{"compound": "La2Ag4ZnIn3", "space_group": "Amm2, orthorhombic", "method": "PET-OMAD-S (machine-learned potential)", "formation energy from the elements [eV/atom]": -0.28}
{"compound": "Ag2In2SeTe3", "space_group": "C2, monoclinic", "method": "PET-OMAD-S (machine-learned potential)", "formation energy from the elements [eV/atom]": -0.24}
{"compound": "MnP-type WP", "space_group": "Pnma", "method": "DFT-PBEsol", "formation energy from the elements [eV/atom]": -0.47}
{"compound": "ZrAl2Ga", "space_group": "I4/mmm, tetragonal", "method": "MS1", "formation energy from the elements [eV/atom]": -0.54}
{"compound": "KLi2P", "space_group": "R3m, rhombohedral", "method": "PBEsol+D3(BJ)+SOC", "remark": "doubtful: it includes the strain energy of another functional's geometry", "formation energy from the elements [eV/atom]": -0.54}
{"compound": "ZrSn2S5Se", "space_group": "P3m1", "method": "HSE06+D3(BJ)", "formation energy from the elements [eV/atom]": -0.98}
{"compound": "ZrTa5C6", "space_group": "P-3m1, trigonal", "method": "hybrid DFT (HSE06)", "remark": "doubtful: it includes the strain energy of another functional's geometry", "formation energy from the elements [eV/atom]": -0.81}
{"compound": "LuAlTa2O8", "space_group": "Cmmm", "method": "WC", "formation energy from the elements [eV/atom]": -3.22}
{"compound": "LaAu2InO4", "space_group": "P-3m1, trigonal", "method": "DFT-PBEsol", "formation energy from the elements [eV/atom]": -1.50}
{"compound": "PtNi2Ge4", "space_group": "R-3m, rhombohedral", "method": "RPA@r2SCAN", "formation energy from the elements [eV/atom]": -0.24}
{"compound": "ScRu2GeP", "space_group": "I4mm, tetragonal", "method": "hybrid DFT (HSE06)", "formation energy from the elements [eV/atom]": -0.98}
{"compound": "CaLaPd2As2", "space_group": "P-3m1", "method": "DFT-PBEsol", "formation energy from the elements [eV/atom]": -1.13}
{"compound": "Sc4Zr2In2ON", "space_group": "I4/mmm", "method": "DFT (r2SCAN)", "formation energy from the elements [eV/atom]": -1.35}
{"compound": "CuHf2Sb3", "space_group": "P-4m2, tetragonal", "method": "PET-OMAD-S (machine-learned potential)", "formation energy from the elements [eV/atom]": -0.40}
{"compound": "A15 Zr3Au", "method": "DFT (r2SCAN)", "formation energy from the elements [eV/atom]": -0.39}
{"compound": "MgZn2SbS4", "space_group": "I-42m", "method": "DFT-PBEsol", "formation energy from the elements [eV/atom]": -0.55}
{"compound": "Mg2CdZn3Te6", "space_group": "P3m1, trigonal", "method": "r2SCAN+rVV10", "remark": "doubtful: it includes the strain energy of another functional's geometry", "formation energy from the elements [eV/atom]": -0.48}
{"compound": "K2H2Te", "space_group": "C2/c, monoclinic", "method": "SCAN+rVV10", "formation energy from the elements [eV/atom]": -0.71}
{"compound": "CsNaSn2Sb2", "space_group": "P-3m1, trigonal", "method": "LAK", "remark": "doubtful: it includes the strain energy of another functional's geometry", "formation energy from the elements [eV/atom]": -0.22}
{"compound": "Sc2Te2S", "space_group": "R-3m, rhombohedral", "method": "r2SCAN+D3(BJ)", "formation energy from the elements [eV/atom]": -1.65}
{"compound": "SrAgBi", "space_group": "P6_3mc, hexagonal", "method": "hybrid DFT (HSE06)", "formation energy from the elements [eV/atom]": -0.72}
{"compound": "Sr2Pd", "space_group": "Fm-3m", "method": "TM", "formation energy from the elements [eV/atom]": -0.25}
{"compound": "BiSBr", "space_group": "P3m1, trigonal", "method": "r2SCAN+D3(BJ)", "formation energy from the elements [eV/atom]": -0.73, "measured": "BiSBr (Pnma): formation enthalpy = -168 kJ/mol (give or take 0.02, at 298 K, from decomposition pressures)"}
{"compound": "MgCd2ZnTe4", "space_group": "Pmm2, orthorhombic", "method": "vdW-DF-cx", "formation energy from the elements [eV/atom]": -0.40}
{"compound": "Zr3ScAg4", "space_group": "I4mm, tetragonal", "method": "r2SCAN+SOC", "formation energy from the elements [eV/atom]": -0.16}
{"compound": "NbAu2", "space_group": "Cmcm, orthorhombic", "method": "DFT-PBEsol", "formation energy from the elements [eV/atom]": -0.14}
{"compound": "Ba4Pb3O10", "space_group": "I4/mmm", "method": "DFT-PBEsol", "formation energy from the elements [eV/atom]": -1.88}
{"compound": "MoNi4", "space_group": "R-3m, rhombohedral", "method": "BEEF-vdW", "formation energy from the elements [eV/atom]": 0.12}
{"compound": "K2OsO2BrCl3", "space_group": "Fmm2, orthorhombic", "method": "DFT-PBEsol", "formation energy from the elements [eV/atom]": -1.28}
{"compound": "ZrSn2", "space_group": "Cmcm, orthorhombic", "method": "MACE-MPA-0 (machine-learned potential)", "formation energy from the elements [eV/atom]": -0.42}
{"compound": "Ca2AuZn6", "space_group": "P-3m1, trigonal", "method": "DFT (r2SCAN)", "formation energy from the elements [eV/atom]": -0.33}
{"compound": "Hf4C2SbTe", "space_group": "P-6m2, hexagonal", "method": "PET-OMat-S (machine-learned potential)", "formation energy from the elements [eV/atom]": -0.82}